compound, symmetry, system, functional, result, experimental value
Co6PdNi5, "Immm, No. 71", -, MACE-MPA-0 (machine-learned potential), mean atomic volume 11.4 Å³ per atom, -
Ca6CrSO7, "F-43m, No. 216", -, CHGNet 0.3.0 (machine-learned potential), bulk modulus B 76 GPa, -
Ta2Se3, "P21/m, No. 11", (001)-plane biaxial strain: +3%, OFR2, mean density of states in a window of roughly ±0.2 eV centred on EF 0.425 states/eV per atom, -
VSn2S4Se2, C2/m, on the lattice of TaSn2S4Se2, PBEsol+DMFT, largest long-lived d-shell local moment in the paramagnetic state 1.196 μ_B; largest instantaneous d-electron local moment 2.004 μ_B; mass enhancement m*/m 1.996, -
Co3Ge2S2, "R-3m, No. 166", -, DFT-LDA, mean density of states in a window of roughly ±0.2 eV centred on EF 0.615 states/eV per atom; spin polarization around the Fermi energy 13.85 %; highest spin moment of any atom 0.157 μ_B, -
Ti4AuAsO2, "P-6m2, No. 187", -, GGA-PBEsol, mean density of states in a window of roughly ±0.2 eV centred on EF 0.463 states/eV per atom, -
CsScTe2, "P63/mmc, No. 194", -, HSE06 hybrid DFT, average electron effective mass 0.52 m_e, -
In2Al2BP5, "Cm, No. 8", (010)-plane biaxial strain: +2.4%, r2SCAN meta-GGA, mean atomic volume 21.0 Å³ per atom, -
Sr2Ta2O7 (strontium pyrotantalate), "C2/m, No. 12", -, r2SCAN meta-GGA, crystal density 5.464 g/cm^3; mean nearest-neighbour distance 1.974 Å; lattice parameter along the a axis 6.834 Å; cell parameter along the b axis 10.38 Å; lattice parameter c 5.688 Å; β (conventional cell) 102.0 deg, -
Sb7O5F11, "C2, No. 5", -, r2SCAN meta-GGA, average electron effective mass 1.26 m_e, -
VAu3, "P63/mmc, No. 194", -, r2SCAN meta-GGA, magnetic moment per atom 0.00 μ_B/atom, -
HfTiAsB, "P63mc, No. 186", -, LDA+SOC, computed Eg 0.00 eV, -
CdAl2Te4, "P-42m, No. 111", -, GGA-PBEsol, C13 22.78 GPa; C33 43.39 GPa; C44 19.82 GPa; ν (Hill average) 0.288; longitudinal wave speed cL in a polycrystal 3.308 km/s; isotropic aggregate VS 1.805 km/s, -
RaSr2Pb6As6, "P-31m, No. 162", -, GGA-PBEsol, "computed direct gap Eg,dir 0.282 eV", -
Ti4TaC5, "I4/m, No. 87", P = 15 GPa, HSE06 hybrid DFT, mean density of states in a window of roughly ±0.2 eV centred on EF 0.149 states/eV per atom, -
HgS, Pm-3m, -, rSCAN, mean atomic volume 20.4 Å³ per atom, HgS (F-43m): volume 25.05 Å³/atom (diffraction)